* C₆H₁₄N₄O₄S₂ in P1̄, at 0.5 GPa: r²SCAN+D4 volume per atom 10 A^3/atom; vs expt.: C6H14N4O4S2 (P-1) at ambient pressure: volume = 10.37 Å³/atom (100 K, diffraction)
* Ga₃Rh₂RuSc₃ in P6̄2m: MS-B86bl (remark: doubtful: it includes the strain energy of another functional's geometry) formation energy per atom -0.8 eV atom⁻¹
* Mo2Al3 in I4/mmm, at 6 GPa: DFT (r2SCAN) reflectivity R(λ = 589 nm) 53.59 %, refractive index at a wavelength of 589 nm 3.520, k (589 nm) 3.148, refractive index at a wavelength of 193 nm 2.253, k (193 nm) 2.708
* CTe₂ (carbon ditelluride) in Pa3̄: rVV10 elastic constant C44 3.71 GPa, polycrystalline Poisson's ratio ν (Hill average) 0.357
* C18H8B2N4O4 in P-1, at 3 GPa: r²SCAN+D3(BJ) (remark: doubtful) directional harmonic mean hole mass ⟨1/mh*⟩⁻¹ 0.875 m_e
* Ti3Fe2Ag in P4/mmm: EAM (force field) K0 123 GPa
* P₃S₂Se₄Sn₆ in C2/m: r²SCAN+D3(BJ) ρ_calc 5.547 g/cc, average nearest-neighbor distance ⟨dNN⟩ 2.654 angstrom, a 6.658 angstrom, cell parameter along the b axis 11.54 angstrom, angle between the a and c axes of the conventional cell 103.2 °, mean bond length between the Sn site and its 6 nearest neighbours 2.710 angstrom
* TaS2 in R-3m: SCAN calculated band gap Eg 0.0 eV
* EuHCl (europium hydride chloride) in P4/nmm: PBEsol+SOC magnetization M 2.3 μ_B/atom
* N₂O (dinitrogen oxide) in Pnma, +3.38% shear strain between [001] and [100]: PET-MAD-S 1.6+D3(BJ) (machine-learned potential) total energy per atom referenced to zero strain 0.027 meV/atom, shear stress τ 0.053 GPa
* ordered MoS₀.₅Se₁.₅ in Cm, at 0.5 GPa: vdW-DF2 volume per atom 23 A^3/atom
* As₄CrFe₂Mo in Pm: PBEsol+DMFT calculated band gap Eg 0.0 eV
* K2NiF4-type dicalcium germanate, +1.5% biaxial strain in the (001) plane, other dimensions held: B1WC calculated band gap Eg 4.5 eV
* PPtY in P6̄m2: DFT (PBEsol) volume per atom 19 A^3/atom
* Co₄NbTi in F4̄3m: RPA@PBEsol (remark: doubtful: it includes the strain energy of another functional's geometry) formation energy per atom -0.2 eV atom⁻¹
* GaLa₂O₂ in I4/mmm: MACE-MPA-0 (machine-learned potential) Hill shear modulus 23.85 GPa, Hill-averaged Young's modulus 61.55 GPa, elastic constant C11 114.8 GPa, elastic constant C12 21.88 GPa, elastic constant C13 32.68 GPa, elastic constant C33 55.81 GPa
* Cl₄I₂K₂Te in I4/mmm: DFT (r2SCAN) formation energy per atom -1.3 eV atom⁻¹
* Au5In4Bi in P3m1: hybrid DFT (HSE06) formation energy per atom -0.1 eV atom⁻¹
* Rh₂ScTe₂Yb in P4̄m2: r²SCAN-L volume per atom 22 A^3/atom
* Cr3Co in Pm-3n, -1.6% uniaxial strain along [001]: DFT (PBEsol) DOS near EF (about ±0.2 eV) 1.450 states/eV per atom, spin polarization ratio near the Fermi energy -8.52 %, maximum site-projected spin moment 0.645 μB, MAE (positive for easy axis) 0.007 meV/atom, E_MCA/V (easy axis positive) 0.097 MJ/m³, μ_orb of the most magnetic element 0.034 μB
* F₇Na₃Ru in Cm: TASK magnetization M 0.2 μ_B/atom
* LiBGeO4 in I-4, +0.5% biaxial strain in the (110) plane: GW (G0W0 from PBE) calculated minimum direct band gap 7.777 eV
* As₂Ga₃P₂Sb in R3m: PET-OMAD-S (machine-learned potential) (remark: without LO-TO splitting) maximum zone-center phonon frequency (no LO-TO splitting) 347 1/cm
* Ag₂Pd₅Te in I4mm, -2.4% uniaxial strain along [001]: mBEEF DOS near EF (about ±0.2 eV) 0.410 states/eV per atom
* PPdRu in F4̄3m: hybrid DFT (HSE06) DOS near EF (about ±0.2 eV) 0.295 states/eV per atom, Fermi-surface average of vF 9.447 10⁵ m/s, Hill shear modulus 89.95 GPa, Hill-averaged Young's modulus 240.0 GPa, elastic constant C11 492.3 GPa, elastic constant C12 115.0 GPa
* CaSSeZn in R3m: DFT (PBEsol) average electron effective mass 0.15 m_e
* C₄TaTi₂V₃ in P3̄m1: DFT (PBEsol) (remark: without LO-TO splitting) maximum zone-center phonon frequency (no LO-TO splitting) 686 1/cm
* SrPtBr6 in R-3, on the lattice of SrNiBr6: DFT (r2SCAN) Hill shear modulus 12.13 GPa, Hill-averaged Young's modulus 32.71 GPa, elastic constant C11 55.10 GPa, elastic constant C12 26.67 GPa, elastic constant C13 26.70 GPa
* FeVP2O8F2 in P-1: DFT (PBEsol) maximum site-projected spin moment 3.800 μB
* AlGaIn₂Zr₄ in Cmmm, -1% biaxial strain in the (001) plane: r²SCAN+D3(BJ) total energy per atom referenced to zero strain 2.910 meV/atom, average in-plane stress (tensile positive) -2.205 GPa
* LaScAl2O6 in P4/mmm: DFT (r2SCAN) directional harmonic mean hole mass ⟨1/mh*⟩⁻¹ 0.861 m_e
* CoPd₅ in Cmmm, spins 120° spiral: DFT (PBEsol) maximum site-projected spin moment 2.102 μB, DOS near EF (about ±0.4 eV) 1.547 states/eV per atom